Formula & Space group & System & Method & Remark & Result & experimental value \\
\hline
Ba$_{5}$Hg & C2/m & - & hybrid DFT (HSE06) & - & compression modulus 10 GPa & - \\
Li$_{9}$Zn$_{2}$ & C2/m & - & MACE-MPA-0 (machine-learned potential) & without LO-TO splitting & highest phonon wavenumber at q = 0 (without LO–TO splitting) 357 cm⁻¹ & - \\
KReF6 & R-3m & - & DFT (r2SCAN) & - & calculated band-gap energy 0.00 eV & - \\
rhombohedral LaAlO3 & R-3c & +3.6% shear strain between [1-100] and [11-20] & HSE06+BSE & - & n(589 nm) with excitonic effects 2.146 & unstrained LaAlO3 (R-3c): refractive index = 2 (at 1240 nm, spectroscopic ellipsometry) \\
CuAlSiTe$_{4}$ & I-4 & - & DFT (PBEsol) & - & m$_{h}$* (harmonic average over directions) 0.269 mₑ; arithmetic mean of the Voigt and Reuss shear moduli 20.34 GPa; Young's modulus (Voigt–Reuss–Hill average) 51.37 GPa; elastic tensor component C$_{11}$ 54.99 GPa; elastic tensor component C$_{12}$ 18.73 GPa & - \\
MnFePt$_{2}$Ni$_{4}$ & Pmm2 & - & r2SCAN-L & doubtful: it includes the strain energy of another functional's geometry & E$_{f}$ -0.20 eV per atom & - \\
Ca$_{2}$CoNi$_{3}$ & C2/m & +2.4% [010] uniaxial strain & SevenNet-0 (machine-learned potential) & - & V/N 15.6 Å3/atom & - \\
Zr$_{2}$Mn & I4/mmm & - & hybrid DFT (HSE06) & - & electronic DOS in a window of about ±0.2 eV centered on the Fermi energy 0.841 states/eV per atom; mean Fermi velocity ⟨v$_{F}$⟩ 3.926 10⁵ m/s & - \\